Simulation summary

At the HISS level, PbZnCd₂Se₂Te₂ [No. 8] shows a calculated bandgap of 1.90 eV.
According to GGA-PBEsol, ordered Ge₀.₇₅Si₀.₂₅O₂ [No. 47] (remark: without LO-TO splitting) has a top zone-centre optical mode of 859 1/cm.
According to GGA-PBEsol, ordered Ta₁.₅Nb₁.₅Pt [No. 155] has a formation energy from the elements of -0.43 eV atom⁻¹.
At the GGA-PBEsol level, Si3GeSn2 [I-4m2] shows a volume per atom of 24.9 A^3/atom.
According to GGA-PBEsol, CsO [No. 64] has a lowest Γ-point phonon frequency excluding acoustic modes (imaginary reported as negative) of 35.91 1/cm, an orientationally averaged electronic relative permittivity εr,∞ of 3.394 and a direction-averaged n(0) of 1.842.
At the rigid-ion Morse (force field) level, ordered Ge₀.₅Si₀.₅O₂ [No. 109] (uniaxially strained by -1% along [110]) shows a total energy per atom referenced to zero strain of 0.969 meV atom⁻¹ and a uniaxial stress σ (positive in tension) of -3.509 GPa.
At the mTASK level, CoCuPt₈ [No. 65] shows a DOS within ~0.4 eV of EF of 0.964 states/eV per atom, a spin polarisation near the Fermi level of -30.42 % and a maximum local spin moment of 2.525 Bohr magnetons.
At the DFT-LDA level, MgZn₄Se₃Te₂ [No. 160] (biaxial ε∥ = -2%, (0001) plane) shows a total energy per atom referenced to zero strain of 7.255 meV atom⁻¹ and an average in-plane stress (tensile positive) of -2.403 GPa.
According to HSE12s, Ti₄SbN₂S [No. 187] has a volume per atom of 13.0 A^3/atom.
At the SCAN level, LiNbO3-type MgTiO₃ shows a formation energy from the elements of -3.32 eV atom⁻¹. In the lab, MgTiO3 (R-3) shows a formation enthalpy of -1570 kJ/mol (298 K, Kubaschewski's thermochemical tables).
At the GGA-PBEsol level, MoNiAl₂ [No. 225] shows a lowest Γ-point phonon frequency excluding acoustic modes (imaginary reported as negative) of 184.5 1/cm, an electron-phonon interaction constant lambda of 0.757 and an electronic mean free path ℓ at room temperature of 2.821 nm.
At the GGA-PBEsol level, Ba₂GaSbO₆ [No. 225] (remark: without LO-TO splitting) shows a top zone-centre optical mode of 719 1/cm.
At the r²SCAN level, KTaF₆ [No. 148] shows a calculated minimum direct band gap of 7.256 eV.
According to Stillinger-Weber (force field), HgZn₂CdSSe₃ [No. 8] (remark: without LO-TO splitting) has a top zone-centre optical mode of 421 1/cm.
At the GGA-PBEsol level, ordered In₀.₇₅Al₀.₂₅Sb [No. 160] shows a lowest Γ-point phonon frequency excluding acoustic modes (imaginary reported as negative) of 28.13 1/cm.
At the r²SCAN level, ordered Sc₀.₇₅Al₀.₂₅N [No. 139] (biaxial ε∥ = +0.5%, (001) plane) shows a volume per atom of 10.8 A^3/atom.
According to r2SCAN+SOC, L12 ZnPt3 [Pm-3m] (remark: doubtful) has a DOS within ~0.2 eV of EF of 0.882 states/eV per atom.
According to GGA-PBEsol, Sr₂MnO₂Cl₂ [No. 139] (uniaxially strained by -1.6% along [001]) has a magnetic moment per atom of 0.60 μB/atom.
According to GGA-PBEsol, ZrTi₅AgIn [No. 25] has a volume per atom of 17.5 A^3/atom.
At the MACE-MPA-0 (machine-learned potential) level, TlCdAsCl₆ [No. 149] shows a lowest Γ-point phonon frequency excluding acoustic modes (imaginary reported as negative) of 16.58 1/cm.
At the r2SCAN+rVV10 level, SnZr₃STe₇ [No. 156] (biaxial ε∥ = -3.6%, (0001) plane) shows a lowest Γ-point phonon frequency excluding acoustic modes (imaginary reported as negative) of 13.51 1/cm.
According to PET-OMAD-S (machine-learned potential), CaNbNO2 [P4mm] has a C44 of 41.77 GPa, a Poisson's ratio (Voigt–Reuss–Hill average) of 0.306, a speed of sound (longitudinal, polycrystalline) of 6.095 km s⁻¹, a polycrystalline shear wave velocity of 3.219 km s⁻¹ and a Debye temperature (elastic) of 450.7 K.
According to BLYP, MgZn₂HgTe₄ [No. 6] has a direction-averaged hole mass mh (harmonic mean) of 0.155 m₀.
According to TM, Fr₂AgBiBr₂Cl₄ [No. 139] has a volume per atom of 32.6 A^3/atom.